{"compound": "tetragonal PbTiO3", "space_group": "P4mm", "system": "+2% biaxial strain in the (001) plane", "method": "LDA", "computed band-gap energy [eV]": 1.55}
{"compound": "LuAlLa2O6", "space_group": "No. 6", "method": "SevenNet-0 (machine-learned potential)", "bulk modulus B [GPa]": 60}
{"compound": "ScGa2AlO6", "space_group": "Cm", "method": "HSE06", "computed band-gap energy [eV]": 4.42}
{"compound": "ordered InTe0.25Se0.5S0.25", "space_group": "No. 42", "system": "-3% (001) biaxial strain", "method": "PBE", "average volume per atom [Å³ per atom]": 29.0}
{"compound": "CoRuMoTi", "space_group": "No. 47", "method": "MACE-MPA-0 (machine-learned potential)", "average volume per atom [Å³ per atom]": 14.0}
{"compound": "rutile GeO2", "space_group": "No. 136", "system": "uniaxial strain ∥ [100]: +1.6%, transverse dimensions constant", "method": "rigid-ion Morse (force field)", "remark": "without LO-TO splitting", "highest phonon wavenumber at q = 0 (without LO–TO splitting) [cm⁻¹]": 952, "expt.": "unstrained GeO2 (rutile-type, P42/mnm): highest zone-centre phonon = 873 cm⁻¹ (300 K, micro-Raman spectroscopy)"}
{"compound": "ordered Mg0.75Zn0.25O", "space_group": "No. 166", "system": "under biaxial strain of -2.25% in the (10-10) plane, other dimensions fixed", "method": "optB88-vdW", "computed band-gap energy [eV]": 3.55}
{"compound": "Zn2CdSeTe2", "space_group": "No. 8", "method": "Stillinger-Weber (force field)", "lowest optical phonon frequency at Γ (imaginary shown as negative) [cm⁻¹]": 70.26}
{"compound": "GaScO3", "space_group": "No. 161", "system": "under biaxial strain of +2% in the (0001) plane, other dimensions fixed", "method": "PBEsol", "E_strain [meV per atom]": 12.65, "average in-plane stress (σ_xx + σ_yy)/2 (tensile > 0) [GPa]": 8.978}
{"compound": "Ga3PBi2", "space_group": "Imm2", "method": "SevenNet-l3i5 (machine-learned potential)", "average volume per atom [Å³ per atom]": 28.5}
{"compound": "Ta3Mo2C5", "space_group": "Immm", "system": "+2% biaxial strain in the (100) plane, other dimensions held", "method": "PBE", "computed band-gap energy [eV]": 0.00}
{"compound": "Sb2OS2", "system": "sheet", "method": "PBEsol", "ionization energy [eV]": 5.32}
{"compound": "AlTiO3", "space_group": "No. 161", "method": "LDA", "mean density of states in a window of roughly ±0.2 eV centred on E_F [states/eV per atom]": 0.591, "spin polarization near the Fermi level [%]": 78.45, "largest on-site spin moment [μ_B]": 0.883}
{"compound": "alpha-Cs3Sb2Cl9", "space_group": "No. 150", "system": "2 GPa", "method": "PBEsol", "m_h* (harmonic average over directions) [m_0]": 1.081}
{"compound": "In2ScBN4", "space_group": "No. 156", "method": "LDA", "m_h* (harmonic average over directions) [m_0]": 0.709}
{"compound": "ordered Ge0.25Si0.75", "space_group": "No. 160", "system": "+1.5% (0001) biaxial strain", "method": "GFN1-xTB (tight binding)", "E_strain [meV per atom]": 5.187, "average in-plane stress (σ_xx + σ_yy)/2 (tensile > 0) [GPa]": 2.398}
{"compound": "ordered W0.5Mo0.5SSe", "space_group": "No. 187", "method": "LDA", "computed minimum vertical band gap [eV]": 0.722, "expt.": "W0.5Mo0.5SSe (alloy, P63/mmc): optical gap = 1.74 eV (nanostructure, UV-Vis absorbance)"}
{"compound": "ordered In0.5Al0.5GaS3", "space_group": "No. 8", "system": "+0.75% axial strain in the [010] direction", "method": "PET-OMat-S (machine-learned potential)", "E_strain [meV per atom]": 0.371, "longitudinal stress in uniaxial tension (+) or compression (−) [GPa]": 0.773}
{"compound": "BiMn", "space_group": "No. 63", "method": "PBEsol", "magnetic moment [μ_B/atom]": 1.69, "expt.": "BiMn (P63/mmc): saturation moment per atom = 1.98 μB (0 K)"}
{"compound": "ReMoS4", "space_group": "No. 187", "method": "PBEsol", "mean density of states in a window of roughly ±0.2 eV centred on E_F [states/eV per atom]": 0.546, "spin polarization near the Fermi level [%]": 14.01, "largest on-site spin moment [μ_B]": 0.332}
{"compound": "NbHfNO3", "space_group": "No. 4", "method": "MACE-MPA-0 (machine-learned potential)", "lowest optical phonon frequency at Γ (imaginary shown as negative) [cm⁻¹]": 94.50}
{"compound": "Al3Ag2Ni", "space_group": "No. 123", "system": "-0.75% (001) biaxial strain", "method": "PBE", "ε_zz (z normal to the (001) plane) [%]": 1.587}
{"compound": "TiVO4", "space_group": "Pmn21", "system": "+4.5% shear strain between [001] and [100]", "method": "LDA", "magnetic moment [μ_B/atom]": 0.17}
{"compound": "ordered AlP0.5As0.5", "space_group": "No. 160", "method": "PBEsol", "lowest optical phonon frequency at Γ (imaginary shown as negative) [cm⁻¹]": 86.12}